Computed values

Y4As2Se3 [P-6m2, no. 187] by r2SCAN meta-GGA → enthalpy of formation -1.69 eV/atom
wurtzite AlAs [P63mc] by PET-OMAD-S (machine-learned potential) → enthalpy of formation -0.43 eV/atom [lab value: AlAs (F-43m): formation enthalpy -27.8 kcal/mol (298 K)]
Ga2PbGeI2, nanosheet by DFT (PBE) → enthalpy of formation -0.15 eV/atom
Ag9In2Sn [P-3m1, no. 164] by PET-OMat-S (machine-learned potential) → enthalpy of formation -0.03 eV/atom
ScGaAl4N6 [Cm, no. 8] by PET-MAD-S 1.6 (machine-learned potential) → enthalpy of formation -1.49 eV/atom
Rb2SiF6 (rubidium fluosilicate) [Fm-3m, no. 225] by PBEsol+D3 → enthalpy of formation -3.38 eV/atom [lab value: formation enthalpy -2838 kJ/mol, or -3.268 eV/atom (single crystal, 298 K)]
Pd3NiGe2Si2 [Pm] by PET-OMat-S (machine-learned potential) → enthalpy of formation -0.44 eV/atom
AlBN2 [P3m1, no. 156] by AM05 → enthalpy of formation -1.15 eV/atom
AuCuSn2 [R3] by DFT-LDA (remark: doubtful: it includes the strain energy of another functional's geometry) → enthalpy of formation -0.09 eV/atom
Ga4PAs2Sb [I-42m, no. 121] by PBE+D3(BJ) → enthalpy of formation -0.28 eV/atom
Ga2NP [P-6m2] by DFT (PBEsol) (remark: doubtful: it includes the strain energy of another functional's geometry) → enthalpy of formation 0.51 eV/atom
Hf2ZrTiSi4 [Pm, no. 6] by DFT (PBEsol) → enthalpy of formation -0.90 eV/atom
Au2AgSb [P-6m2, no. 187] by SevenNet-l3i5 (machine-learned potential) → enthalpy of formation 0.09 eV/atom
CsTiSSe [Pmm2, no. 25] by MACE-MPA-0 (machine-learned potential) → enthalpy of formation -1.06 eV/atom
TaVSe5 [Pmm2, no. 25] by DFT (PBE) → enthalpy of formation -0.41 eV/atom
Sm8CoGa3 [P63mc, no. 186] by DFT (PBE) → enthalpy of formation -0.36 eV/atom
Ba3Zr2S7 [I4/mmm] by DFT (PBEsol) → enthalpy of formation -1.94 eV/atom
K2TaNbO6 [P4mm, no. 99] by r2SCAN meta-GGA (remark: doubtful: it includes the strain energy of another functional's geometry) → enthalpy of formation -2.82 eV/atom
SrHfZn6Ge3 [P-6] by BLYP → enthalpy of formation -0.23 eV/atom
YGa2AlP4 [Pm, no. 6] by MACE-MPA-0 (machine-learned potential) → enthalpy of formation -0.55 eV/atom
Rh2Au2CSe [P4mm, no. 99] by PET-OMat-S (machine-learned potential) (remark: doubtful: it includes the strain energy of another functional's geometry) → enthalpy of formation 0.66 eV/atom
Sr2ZrTiO6 [P4/mmm, no. 123] by SCAN (remark: doubtful: it includes the strain energy of another functional's geometry) → enthalpy of formation -3.57 eV/atom
copper(II) aluminate spinel by r2SCAN+D3(BJ) → enthalpy of formation -2.58 eV/atom [lab value: formation enthalpy -1824 kJ/mol (powder, DSC of the reaction with CO)]
Bi3TiAl2O9 [P4/mmm, no. 123] by SevenNet-l3i5 (machine-learned potential) → enthalpy of formation -2.03 eV/atom